Si2CGe [No. 156], (11-20) slab, slab thickness = 5.2 Å by rev-vdW-DF2 → mean density of states in a window of roughly ±0.2 eV centred on EF 0.503 states/eV per atom
Ba2IrO4, (001) thin film, approximately 13 Å thick, indexed in the ordered unit cell, with Pb on the outermost Ba sites by GGA-PBEsol → mean density of states in a window of roughly ±0.2 eV centred on EF 0.540 states/eV per atom
Cu3Au-type VIr3, (111) slab, slab thickness = 8.8 Å by GGA-PBE → mean density of states in a window of roughly ±0.2 eV centred on EF 0.951 states/eV per atom
CSi7 [No. 160] by LDA → mean density of states in a window of roughly ±0.2 eV centred on EF 0.070 states/eV per atom
Hf2ZrC3 [No. 71], (001) slab, slab thickness = 9.8 Å by LDA → mean density of states in a window of roughly ±0.2 eV centred on EF 0.361 states/eV per atom
TaVP2 [Imm2], (100) surface, 6.5 Å film by GGA-PBE → mean density of states in a window of roughly ±0.2 eV centred on EF 0.833 states/eV per atom
corundum-type Ti2O3 [R-3c], (0001) surface, 9.3 Å film by r²SCAN → mean density of states in a window of roughly ±0.2 eV centred on EF 0.999 states/eV per atom
Ag, (0001) thin film, roughly 14 Å in thickness, outermost Ag sites occupied by Ti by PBE+rVV10L → mean density of states in a window of roughly ±0.2 eV centred on EF 0.878 states/eV per atom, spin polarization near the Fermi level 12.94 %, largest local spin magnetic moment μ_spin 0.571 μ_B
PbSi2Ge3 [No. 44], (010) slab, slab thickness = 6.1 Å by GGA-PBEsol → mean density of states in a window of roughly ±0.2 eV centred on EF 0.289 states/eV per atom
Ti2Ag [No. 139] by WC → mean density of states in a window of roughly ±0.2 eV centred on EF 0.721 states/eV per atom, Fermi-surface average of vF 3.300 10⁵ m/s
omega-Zr, (0001) slab, slab thickness = 5.2 Å by rVV10 → mean density of states in a window of roughly ±0.2 eV centred on EF 1.582 states/eV per atom
Mn3Ge [No. 221], (111) slab, slab thickness = 10.4 Å by GGA-PBEsol → mean density of states in a window of roughly ±0.2 eV centred on EF 1.282 states/eV per atom, spin polarization near the Fermi level 22.20 %, largest local spin magnetic moment μ_spin 1.966 μ_B
W2GeSi3 [No. 65], (010) slab, slab thickness = 4.0 Å by GGA-PBEsol → mean density of states in a window of roughly ±0.2 eV centred on EF 1.081 states/eV per atom
NiCuAl2 [P4/mmm], (110) surface, 4.1 Å film by GGA-PBEsol (remark: doubtful) → mean density of states in a window of roughly ±0.2 eV centred on EF 0.365 states/eV per atom
Hf3C2N, (001) thin film, roughly 14 Å in thickness, outermost C sites occupied by B by GGA-PBEsol → mean density of states in a window of roughly ±0.2 eV centred on EF 0.319 states/eV per atom
TaNbC2 [No. 123], (110) slab, slab thickness = 8.9 Å by PBE+SOC (remark: doubtful) → mean density of states in a window of roughly ±0.2 eV centred on EF 0.413 states/eV per atom
LiC6 [P6/mmm], (10-10) surface, 11.2 Å film by GGA-PBEsol → mean density of states in a window of roughly ±0.2 eV centred on EF 0.276 states/eV per atom
PdNi3Si4 [P21/m], (010) surface, 6.8 Å film by r²SCAN → mean density of states in a window of roughly ±0.2 eV centred on EF 0.338 states/eV per atom
WMo, (010) film, about 9 Å thick ({110} on the underlying cubic axes), with Ru for the outermost Mo by GGA-PBEsol → mean density of states in a window of roughly ±0.2 eV centred on EF 1.150 states/eV per atom
TaSi2 [No. 139] by r²SCAN → mean density of states in a window of roughly ±0.2 eV centred on EF 0.257 states/eV per atom, Fermi-surface average of vF 8.173 10⁵ m/s
211 MAX phase Zr2AlC, (11-20) slab, slab thickness = 4.9 Å by GGA-PBEsol → mean density of states in a window of roughly ±0.2 eV centred on EF 0.838 states/eV per atom
1T-RhTe2 [No. 164], (10-10) slab, slab thickness = 10.2 Å by GGA-PBE (remark: doubtful) → mean density of states in a window of roughly ±0.2 eV centred on EF 0.465 states/eV per atom
AuAgIn [No. 216], (110) slab, slab thickness = 4.5 Å by GGA-PBEsol → mean density of states in a window of roughly ±0.2 eV centred on EF 0.389 states/eV per atom
HfMoC [No. 156], (11-20) slab, slab thickness = 4.7 Å by GGA-PBEsol → mean density of states in a window of roughly ±0.2 eV centred on EF 0.612 states/eV per atom
beta-Ta2N by r²SCAN → mean density of states in a window of roughly ±0.2 eV centred on EF 0.318 states/eV per atom
TaTiC2 [No. 123], (110) slab, slab thickness = 8.8 Å by AM05 → mean density of states in a window of roughly ±0.2 eV centred on EF 0.239 states/eV per atom
ZrB12 [No. 225], (001) slab, slab thickness = 3.7 Å by GGA-PBE → mean density of states in a window of roughly ±0.2 eV centred on EF 0.445 states/eV per atom
Pd2GeSi [No. 31], (100) slab, slab thickness = 7.0 Å by GGA-PBEsol → mean density of states in a window of roughly ±0.2 eV centred on EF 0.370 states/eV per atom
Ni by GGA-PBE → mean density of states in a window of roughly ±0.2 eV centred on EF 1.610 states/eV per atom, Fermi-surface average of vF 2.875 10⁵ m/s, spin polarization near the Fermi level -79.11 %, largest local spin magnetic moment μ_spin 0.618 μ_B [experimental value: ordered moment 0.62 μB (for Ni, neutron scattering)]
epsilon-TaN [No. 189], (10-10) slab, slab thickness = 16.6 Å by revPBE → mean density of states in a window of roughly ±0.2 eV centred on EF 0.243 states/eV per atom
silver subfluoride (Ag2F), (11-20) slab, slab thickness = 7.4 Å by GGA-PBEsol → mean density of states in a window of roughly ±0.2 eV centred on EF 0.131 states/eV per atom
SeS [No. 123] by r²SCAN → mean density of states in a window of roughly ±0.2 eV centred on EF 0.453 states/eV per atom, Fermi-surface average of vF 15.09 10⁵ m/s